Calculated properties

Within GLLB-SC, monoclinic GeSi₂O₆ (C2) ((001)-plane biaxial strain: -4.5%) is found to have a calculated direct band gap of 8.197 eV.
beta-lead(II) fluoride (+3% [110]/[001] shear strain) was studied in PBE, where its lowest zone-centre optic mode frequency (negative when imaginary) equals 86.62 cm-1, its average electronic part of the relative permittivity equals 3.292 and its directionally averaged long-wavelength refractive index equals 1.814. Measurements on unstrained PbF2 (Fm-3m) find a refractive index of 1.7611 (at 632.8 nm, 293 K, prism refractometer). Measurements on unstrained PbF2 (fluorite, Fm-3m) find an electronic permittivity of 2.9 (approximate value).